Calculated properties

- Be5Fe2Al4 (space group C2/m), +1.2% biaxial strain in the (001) plane: GGA-PBEsol calculated band gap 0.00 eV
- ScGa2In3N6 (space group C2/m), +3% [001] uniaxial strain: r²SCAN calculated band gap 1.31 eV
- ordered Mg0.5Zn0.5HfO3 (space group Pmc2_1): HSE06@PBE calculated band gap 5.15 eV
- PtCuAl2 (space group P2/m): GGA-PBEsol calculated band gap 0.00 eV
- WTi3O8 (space group Cm), -0.8% biaxial strain in the (001) plane: DFT-LDA calculated band gap 0.00 eV
- B2NP (space group R3m), (0001)-plane biaxial strain: -2.4%, cell clamped out of plane: GFN1-xTB (tight binding) calculated band gap 1.80 eV
- fcc Ir (space group Fm-3m), at 15 GPa: r²SCAN calculated band gap 0.00 eV [lab value: Ir (fcc, Fm-3m) at ambient pressure: band gap = 0 eV (a metal, no gap)]
- SnPb3SSe2Te (space group Fmm2): HSE (remark: doubtful: the step to a band edge, which was taken from another method's bands, may not hold here) calculated band gap 0.00 eV
- Sn2Ge2SeTe3 (space group Cm), -1.5% uniaxial strain along [001]: HSE06@PBE calculated band gap 0.45 eV
- Nb2O5 (space group P21/m), +1.2% uniaxial strain along [100]: HSE06@PBE calculated band gap 4.58 eV [lab value: unstrained Nb2O5 (phase not stated): band gap = 3.49 eV]
- cubic gallium nitride: GW (G₀W₀@PBE) calculated band gap 2.94 eV [lab value: band gap = 3.3 eV (zincblende, 0 K, direct)]
- 6H-silicon carbide (space group P6_3mc): GGA-PBE calculated band gap 2.02 eV [lab value: band gap = 3.0 eV (6H, 300 K, indirect)]
- CsRbGa6 (space group Cm), +3.6% shear strain between [010] and [100]: GGA-PBEsol (remark: doubtful: the k-points may have missed a band edge, or a crossing of bands) calculated band gap 0.23 eV
- alpha-silicon nitride, (0001)-plane biaxial strain: -1.6%: PBE0@PBE calculated band gap 7.14 eV [lab value: unstrained Si3N4 (P31c): optical gap = 5.6 eV (powder, diffuse reflectance edge)]
- ordered W0.5Mo0.5Te2, ultrathin sheet, +0.5% in-plane biaxial strain: RPBE calculated band gap 1.13 eV
- ordered Cd0.5Zn0.5SnO2 (space group P4mm): PBE0@PBE calculated band gap 2.23 eV